Calculated properties

With GGA-PBE, we obtain for half-Heusler titanium cobalt antimonide (-1.2% biaxial strain in the (111) plane) a static k value of 31.1.

With GGA-PBEsol, we obtain for Mg₃Co₅O₈ (magnesium cobalt oxide) (Pm, No. 6) (remark: not the ground state) a ρ of 4.622 g/cc, an average nearest-neighbour interatomic distance of 1.920 angstrom, a lattice parameter a of 7.473 angstrom, a cell parameter along the b axis of 3.180 angstrom, a unit cell dimension c of 7.547 angstrom and a conventional unit cell angle β of 96.84 degrees.

With GGA-PBE, we obtain for cubic Laves phase Pt₂Ca an average volume per atom of 19.1 Å³/atom.

With GGA-PBEsol, we obtain for InAlO₃ (indium aluminum oxide) (R32, No. 155) (+1% biaxial strain in the (10-10) plane) an average volume per atom of 10.7 Å³/atom.

Calculations on β-silicon nitride (started as P63/m) with HSE06@PBE yield a theoretical E_gap of 5.78 eV. In experiments on Si3N4 (amorphous), the band gap is 5.0 eV (approximate value).

With GGA-PBE, we obtain for zinc metasilicate (Ibam, No. 72) (-1.5% biaxial strain in the (001) plane) a strain-induced change in total energy of 3.061 meV per atom and a mean biaxial stress (tension positive) of -2.014 GPa.

Calculations on RbN2 (I4/mmm) (+1.5% biaxial strain in the (100) plane) with r²SCAN yield a density of states N(E) averaged over approximately EF ± 0.2 eV of 0.675 states/eV per atom, an average Fermi velocity of 3.228 10⁵ m/s, a strain-induced change in total energy of 1.016 meV per atom and a mean biaxial stress (tension positive) of 0.581 GPa.

Calculations on NaCl-type neodymium monosulfide (-2% biaxial strain in the (001) plane) with GGA-PBE yield an average volume per atom of 23.3 Å³/atom. Experiment gives unstrained NdS (Fm-3m) a volume of 23.03 Å³/atom (diffraction).

With MACE-MPA-0 (machine-learned potential), we obtain for trigonal barium disilicide (+3% shear strain between [11-20] and [0001]) (remark: without LO-TO splitting) a highest optical phonon frequency at Γ of 351 cm⁻¹. When BaSi2 (orthorhombic, Pnma) is measured, the highest zone-centre phonon is 486 cm⁻¹ (film, Raman microscopy).

With DFT-LDA, we obtain for Sn4S3Se5 (Cm) (+1% biaxial strain in the (100) plane) (remark: doubtful) a hole conductivity effective mass (directional harmonic mean) of 0.622 m0.

Calculations on CoCrF₄ (cobalt chromium fluoride) (Cmmm, No. 65) with GGA-PBE yield a formation energy from the elements of -2.01 eV/atom.

Calculations on AlB₃N₃P (Pmm2, No. 25) with r2SCAN+D3(BJ) (remark: doubtful: it includes the strain energy of another functional's geometry) yield a formation energy from the elements of -0.32 eV/atom.

With DFT-LDA, we obtain for α-Sr₃P₂O₈ (+0.8% biaxial strain in the (0001) plane) a lattice parameter a of 5.349 angstrom, a unit cell dimension c of 19.42 angstrom, a ρ of 4.688 g/cc, an average nearest-neighbour interatomic distance of 1.749 angstrom, a shortest Sr–X distance (X in the first shell) of 2.384 angstrom and a maximum distance from Sr to its first-shell neighbors of 2.729 angstrom. As measured, unstrained Sr3P2O8 (trigonal, R-3m) has a density of 4.53 g/cm³. As measured, unstrained Sr3P2O8 (R-3m) has a = 5.39, c = 19.785 Å (diffraction).

Calculations on BaPbTi₂O₆ (barium lead titanium oxide) (P4/mmm, No. 123) with r²SCAN (remark: doubtful) yield an electron band mass of 0.69 m0.

With PBE+D3(BJ), we obtain for Ga₃AlN₄ (gallium aluminum nitride) (Pm, No. 6) (-2.25% biaxial strain in the (001) plane, other dimensions held) a theoretical minimum direct band gap of 2.506 eV. When Ga3AlN4 (alloy, P63mc) is measured, the band gap is 3.95 eV (film, 106 nm, 300 K, spectroscopic ellipsometry).

With GFN1-xTB (tight binding), we obtain for In₂Ga₅AlN₈ (indium gallium aluminum nitride) (Cm, No. 8) (+4.5% biaxial strain in the (100) plane, other dimensions held) a strain-induced change in total energy of 34.03 meV per atom and a mean biaxial stress (tension positive) of 7.949 GPa.

Calculations on YbNiSb (ytterbium nickel antimonide) (F-43m, No. 216) with SevenNet-l3i5 (machine-learned potential) yield an average volume per atom of 21.6 Å³/atom. When YbNiSb (F-43m) is measured, the volume is 20.23 Å³/atom (diffraction).

With MACE-MPA-0 (machine-learned potential), we obtain for NbMo2GeSi5 (Cm) a shear modulus (VRH average) of 147.3 GPa, a Hill Young's modulus EH of 357.9 GPa, a Poisson's ratio (Voigt–Reuss–Hill average) of 0.215, a longitudinal sound speed in the polycrystalline material of 7.895 km s⁻¹, a vt (polycrystal) of 4.759 km s⁻¹ and a Debye temperature ΘD from the average sound velocity of 648.2 K.

Calculations on WN (P63mc) with GGA-PBE yield a bulk modulus of 301 GPa. When WN (P-6m2) is measured, the bulk modulus is 383 GPa.

Calculations on Sr₂NbTiO₆ (strontium niobium titanium oxide) (I4/m, No. 87) with MACE-MPA-0 (machine-learned potential) yield a formation energy from the elements of -3.12 eV/atom.

With rev-vdW-DF2, we obtain for a two-dimensional structure of gallium(II) sulfide (+1.5% biaxial strain in its plane) a theoretical minimum direct band gap of 2.000 eV.

With mBJ, we obtain for SnSi3O8 (P-4) an electron band mass of 1.37 m0.

With RPBE, we obtain for CaAu₅ intermetallic (F-43m, No. 216) a density of states N(E) averaged over approximately EF ± 0.2 eV of 0.315 states/eV per atom.

Calculations on Li₅F₃Cl₂ (R-3m, No. 166) (at 3 GPa) with GGA-PBEsol yield an average volume per atom of 10.7 Å³/atom.